crystal; space group; system; experiment; functional; remark; result
stannite CuZn2GaSe4; I-42m; -; -; r²SCAN; -; effective mass of electrons 0.12 m_e
Bi2O2Te; I4/mmm, #139; -; -; PBEsol; -; bulk elastic modulus 81 GPa
Y2Co5B4; Fmmm, #69; -; -; r²SCAN; -; magnetic moment 0.04 μB/atom
delta-AuSn; P6_3/mmc, #194; -; -; r²SCAN, for its lowest face; -; "specific surface energy 0.62 J m⁻²; Φ 4.31 eV"
In2GeTe4; I-4, #82; (101) surface plane; -; r²SCAN; may be polar; E_surf 0.24 J m⁻²
Y3Cu2Al7; R-3m; (10-14) surface; -; r²SCAN; -; WF 3.43 eV
ScRhGe; Pnma; -; -; r²SCAN; -; "mass per unit volume 7.34 g/cm³; energy above the convex hull of competing phases -61 meV atom⁻¹; atomisation energy per atom 5.50 eV per atom; DOS(EF) 0.34 per eV per atom"
CdTe2; Pa-3, #205; -; -; r²SCAN+rVV10; -; bulk elastic modulus 47 GPa
Sc3MgAl; Cmcm, #63; -; -; r²SCAN+rVV10; -; "mass per unit volume 2.85 g/cm³; energy above the convex hull of competing phases 17 meV atom⁻¹; atomisation energy per atom 3.87 eV per atom; DOS(EF) 0.68 per eV per atom"
ScMnPt2; Fm-3m, #225; -; -; r²SCAN; -; ΔEf -1.00 eV per atom
nevskite (BiSe); P-3m1, #164; -; formation enthalpy = -48.1 kJ/mol (298.15 K, direct synthesis calorimetry); rev-vdW-DF2; -; ΔEf -0.32 eV per atom
HfZrCu2Ga2; P-6m2; -; -; r²SCAN; -; "modulus of rigidity 89 GPa; Young modulus 220 GPa"
Y2Ru2O7; Fd-3m, #227; -; -; r²SCAN+U; -; V/N 11.9 Å^3/atom
ZrSiS; P4/nmm; -; -; r²SCAN; -; "crystal elongation from the Wulff construction 1; particle flatness (Wulff model) 3.69; relative area of the most exposed facet family in the Wulff construction 63 %; average surface energy of the equilibrium crystal shape 0.746 J m⁻²; formation energy of a 5 nm nanoparticle -1.222 eV per atom; sphericity of the Wulff shape 0.70"
MgGa2SiN4; I-42m, #121; -; -; a search for surface states (r²SCAN+rVV10); may differ on a face or cut of like energy; "calculated intrusion of empty surface bands into the bulk gap 0.35 eV; calculated band gap narrowing due to occupied surface states 0.45 eV; calculated portion of the bandgap spanned by surface states 0.80 eV"
YTiGe; I4/mmm, #139; no spin; -; r²SCAN+rVV10; -; "mass per unit volume 5.56 g/cm³; atomisation energy per atom 5.19 eV per atom; DOS(EF) 1.445 per eV per atom"
Ta2Nb3C4F; Cm, #8; no spin; -; r²SCAN; -; V/N 11.7 Å^3/atom
La3AlBr3; Pm-3m, #221; -; -; r²SCAN+rVV10; -; "mass per unit volume 4.89 g/cm³; energy above the convex hull of competing phases 2 meV atom⁻¹; atomisation energy per atom 4.48 eV per atom; DOS(EF) 0.22 per eV per atom"
face-centered cubic Pr; -; no spin; Pr (Fm-3m): volume = 34.37 Å³/atom (diffraction); r²SCAN; -; V/N 36.7 Å^3/atom
Na3AsSe3; P2_13, #198; -; -; HSE06; -; calculated lowest direct bandgap 2.88 eV
SmNbRu2; P4/mmm, #123; -; -; r²SCAN; -; "modulus of rigidity 57 GPa; Young modulus 153 GPa"
fersmite (CaNb2O6); -; -; volume = 12.41 Å³/atom (diffraction); HSE06; -; V/N 12.6 Å^3/atom
Sc6As2S; C2/m, #12; (310) surface plane; -; r²SCAN; -; WF 3.39 eV
MgHgZn2S4; I-4, #82; -; -; HSE06; -; calculated lowest direct bandgap 2.61 eV
IrZn16Sn15As24N8; P1, #1; -; -; r²SCAN; -; bulk elastic modulus 76 GPa
Cs16SF15; Fm-3m, #225; -; -; r²SCAN; -; mass per unit volume 5.05 g/cm³
ZnSiSb2; I-42d; -; -; HSEsol; -; V/N 26.8 Å^3/atom
Cu2GeTeS2; Imm2, #44; vanadium at the Cu position; -; r²SCAN, against HSE06's band edges; -; "peak emission energy Eem of the defect 0.74 eV; classical capture barrier 1.19 eV"
AgCrSe2; R3m; -; AgCrSe2 (R3m): smallest direct gap = 0.84 eV (film, 100 nm, optical absorption edge); HSE06; -; calculated lowest direct bandgap 1.92 eV
C14 Laves phase KAu2; -; (10-13) surface plane; -; r²SCAN; -; WF 2.96 eV
Ta2Te3; C2/m, #12; -; -; r²SCAN+D4; -; "exfoliation energy normalised by in-plane area 17.2 meV/Å²; exfoliation energy without dispersion correction 5.19 meV/Å²"
In5As3Se3; Cm, #8; (001) surface plane; -; r²SCAN+rVV10; may be polar; E_surf 0.70 J m⁻²